First-principles data

When NaF (Fm-3m) is measured, the shear modulus is 30.7 GPa, the Young's modulus is 76 GPa, the Poisson's ratio is 0.24 (cubic, 293 K, polycrystal average from single-crystal data), the C11 is 97.1 GPa (villiaumite, single crystal, 298 K) and the C12 is 22.9 GPa (4.2 K).
Task: estimate the PBE result for rock-salt sodium fluoride (space group No. 225).
Answer: orientation-averaged shear modulus G 29.5 GPa, isotropic Young's modulus 72.7 GPa, isotropic Poisson's ratio 0.230, C11 90.3 GPa, C12 22.1 GPa and C13 22.1 GPa

As measured, Fe2O3 (R-3c) has a shear modulus of 92.8 GPa (hematite, 298 K), a Young's modulus of 228 GPa (298 K), a Poisson's ratio of 0.28 (hematite) and a C11 of 355.9 GPa (single crystal, 298 K, ultrasonic).
Q: What does BLYP give for hematite (iron(III) oxide)?
A: The orientation-averaged shear modulus G is 61.8 GPa, the isotropic Young's modulus is 164 GPa, the isotropic Poisson's ratio is 0.327, the C11 is 267 GPa, the C12 is 130 GPa and the C13 is 96.8 GPa.

In experiments on FeCaSi2O6 (C2/c), the shear modulus is 61 GPa (hedenbergite).
Task: estimate the vdW-DF-cx result for clinopyroxene FeCaSi2O6.
Answer: orientation-averaged shear modulus G 62.4 GPa, isotropic Young's modulus 159 GPa, isotropic Poisson's ratio 0.278, C11 222 GPa, C12 72.9 GPa and C13 69.5 GPa

Q: What does LDA give for perovskite YTiO3 (space group Pnma)?
A: The orientation-averaged shear modulus G is 86.1 GPa, the isotropic Young's modulus is 228 GPa, the isotropic Poisson's ratio is 0.323, the C11 is 346 GPa, the C12 is 154 GPa and the C13 is 188 GPa.